aluminum nitride (AlN) [#225] by LAK → calculated direct band gap 6.964 eV; vs observed: AlN (F-43m): smallest direct gap 5.93 eV (film, spectroscopic ellipsometry)
NiPd [#166] by DFT (r2SCAN) → electronic DOS in a window of about ±0.2 eV centered on the Fermi energy 0.557 states/eV per atom, mean Fermi velocity ⟨vF⟩ 5.041 10⁵ m/s, spin polarization near EF -48.59 %, largest atomic spin magnetic moment 1.006 Bohr magnetons
ReSSe, sheet by DFT (r2SCAN) → WF 4.59 eV
ordered In0.25Ga0.25Al0.5N [#8] by DFT (PBE) → unit-cell edge length a 11.95 Å, cell parameter along the b axis 3.252 Å, lattice parameter c 5.657 Å, density ρ 5.023 g/cc, average nearest-neighbour interatomic distance 1.944 Å, conventional unit cell angle β 117.7 deg